tetragonal CuO$_{2}$Sr / HSEsol / computed bandgap energy: 0.00 eV; vs experiment: CuO2Sr (Cmcm): optical gap = 1.42 eV (roughly, for light polarised along the Cu–O chains, at 300 K, by optical absorption and photoreflectance, on a single crystal)
AsB$_{5}$N$_{2}$P$_{2}$ (No. 119), -3% [001] uniaxial strain, lateral dimensions fixed / HSE06 / computed bandgap energy: 0.91 eV
CdNaP (No. 216) / r2SCAN / computed bandgap energy: 0.55 eV
Heusler Co$_{2}$MnSi, (110) plane strained biaxially by +1.5% / WC / computed bandgap energy: 0.00 eV; vs experiment: unstrained Co2MnSi (full-Heusler, Fm-3m): band gap = 0 eV (metallic, no gap)
ordered Al$_{2}$S$_{2}$Te$_{0.5}$Se$_{0.5}$ (No. 44) / HSE06 / computed bandgap energy: 3.50 eV
Ag$_{2}$GaInSr (No. 44) / r²SCAN+D3(BJ) / computed bandgap energy: 0.00 eV
LiSe$_{2}$Y (No. 141) / HSE06 / computed bandgap energy: 2.39 eV
cadmium aluminum selenide (No. 111) / mBEEF / computed bandgap energy: 2.32 eV; vs experiment: CdAl2Se4 (I-4): band gap = 3.07 eV (single crystal, 85 K, transmittance and reflectance)